Q: What does r2SCAN give for the (010) face of orthorhombic ordered Hf0.5ZrTi0.5N (Amm2) (3.8 Å film) (remark: doubtful: it includes the strain energy of another functional's geometry)?
A: The surface energy σ is 2.33 J/m^2.

Task: estimate the SOGGA result for LaZnGe (I-4m2).
Answer: mean atomic volume 22.1 A^3/atom

Q: What does BEEF-vdW give for the (110) face of tetragonal Hf3Mn2Pd (P4/mmm) (9.0 Å film) (remark: doubtful: the cells may differ in a second way, such as a distortion that only some of them made, so their differences needn't come from the stated change)?
A: The highest spin magnetic moment among all atomic sites is 2.729 μ_B.

Task: estimate the HSE06 result for rhombohedral SrMg2Rh (R3m).
Answer: DOS within ~0.4 eV of E_F 0.389 states/eV per atom

Task: estimate the r2SCAN+rVV10 result for a Fe-on-Ni substitution (Fe_Ni) in hexagonal Ni2PTe2 (P63/mmc) (1 in 12).
Answer: DOS within ~0.4 eV of E_F 0.534 states/eV per atom

Task: estimate the r2SCAN result for a Se-on-Te substitution (Se_Te) (site 3 of 4) in rhombohedral Cd5ZnTe6 (R3) (1 in 12).
Answer: substitutional energy -0.36 eV

Task: estimate the rev-vdW-DF2 result for orthorhombic InGaTe5 (Cmc21) (remark: doubtful).
Answer: hole effective mass (harmonic mean over directions) 0.498 m0

Q: What does r2SCAN+rVV10 give for an Al-on-Mo substitution (Al_Mo) in a sheet of NbMoS4 (under +4% of biaxial strain in its plane, 25% Al)?
A: The DOS within ~0.4 eV of E_F is 0.333 states/eV per atom.

Task: estimate the r2SCAN+rVV10 result for a Cl-on-F substitution (Cl_F) (site 3 of 3) in monoclinic Ge2ZrF8 (C2/m) (1 in 32) (remark: doubtful: the cells may differ in a second way, such as a distortion that only some of them made, so their differences needn't come from the stated change).
Answer: substitutional energy 1.94 eV

Task: estimate the MACE-MPA-0 (machine-learned potential) result for orthorhombic Ba4ZnCuH12 (Cmmm).
Answer: mean atomic volume 13.9 A^3/atom

Q: What does PBEsol give for a La-on-Ba substitution (La_Ba) in tetragonal CsLi2BaBr5 (P4/mmm) (1 in 4)?
A: The a-axis lattice constant is 5.200 Å, the c-axis length is 9.973 Å, the average of the 8 shortest interatomic distances from the doping site is 3.146 Å and the relative change in mean atomic volume is -1.933 %.

Q: What does PBEsol give for the (010) surface of Pb3SSeTe (P21/m) (8.7 Å film)?
A: The surface energy σ is 0.30 J/m^2.

Q: What does WC give for a Se-on-Cl substitution (Se_Cl) (4-fold site) in monoclinic rubidium tetrachloroaurate (C2/c) (1 in 24)?
A: The calculated highest occupied to lowest unoccupied eigenvalue gap is 0.408 eV.

Q: What does HSE06+D3 give for a sheet of InGa5TeSe5 (Cm) (1 layer)?
A: The calculated E_g is 2.54 eV.

Q: What does r2SCAN give for an Ag-on-Pt substitution (Ag_Pt) in B20 PtAl (P213) (1 in 16)?
A: The DOS within ~0.4 eV of E_F is 0.115 states/eV per atom.

Q: What does r2SCAN give for the (001) face of tetragonal EuIn2Ir4Ge4 (I-42m) (8.7 Å film)?
A: The WF is 4.95 eV.

Q: What does PBEsol give for a Sn-on-Ge substitution (Sn_Ge) in cubic Cr2CoGe (F-43m) (1 in 8) (remark: doubtful)?
A: The DOS within ~0.4 eV of E_F is 0.956 states/eV per atom, the spin polarisation in the vicinity of the Fermi level is 68.00 %, the total spin moment per cell is 8.343 μ_B and the highest spin magnetic moment among all atomic sites is 1.714 μ_B.

Q: What does optB88-vdW give for a neutral Lu vacancy in Cs2LuAgCl6 (Fm-3m) (40-atom cell, from the pure elements) (remark: doubtful: it includes the strain energy of another functional's geometry)?
A: The formation enthalpy is 9.67 eV.

Q: What does HSE06 give for a two-dimensional (2D) nanosheet of monoclinic tin selenide (P21/m) (4 layers) (remark: doubtful: the cells may differ in a second way, such as a distortion that only some of them made, so their differences needn't come from the stated change)?
A: The calculated direct band gap is 1.246 eV and the hole effective mass (harmonic mean over directions) is 0.153 m0.
Experimentally, bulk SnSe (orthorhombic layered Pmcn, Pnma) has a smallest direct gap of 1.05 eV (300 K, polarised white-light reflection/transmission).

Q: What does rMGGAC give for hexagonal VIr3 (P63/mmc)?
A: The DOS within ~0.4 eV of E_F is 0.463 states/eV per atom.

Q: What does r2SCAN give for the (10-11) face of trigonal CaZn2Bi2 (P-3m1) (10.4 Å film)?
A: The E_vac − E_CBM is 3.53 eV.

Q: What does PET-OMat-S (machine-learned potential) give for the (110) face of orthorhombic nickel molybdate (Cmcm) (4.7 Å film)?
A: The surface energy σ is 0.58 J/m^2.

Q: What does r2SCAN give for tetragonal RbCuMnS2 (I-4m2)?
A: The mean atomic volume is 21.8 A^3/atom.

Q: What does HSE06 give for monoclinic ordered Zn0.5Cd0.5SnSCl2 (C2/m) (remark: doubtful: it includes the strain energy of another functional's geometry)?
A: The energy relative to the composition-weighted average of CdSnSCl2 and ZnSnSCl2 in their Cmcm forms is -2.292 meV per atom.